Formula, Symmetry, Functional, Result, measured
rutile germanium dioxide, -, DFT-r2SCAN, mean clamped-ion dielectric constant 4.008; static refractive index n(0) averaged over directions 2.002; refractive index difference ne − no 0.081, "electronic permittivity 4.4 (along c), refractive index 2.05 (tetragonal, rutile); GeO2 (hexagonal, P3121): size of the birefringence 0.04"
CaBi2O4, C2/m, DFT-PBEsol, mean clamped-ion dielectric constant 5.029; static refractive index n(0) averaged over directions 2.243, -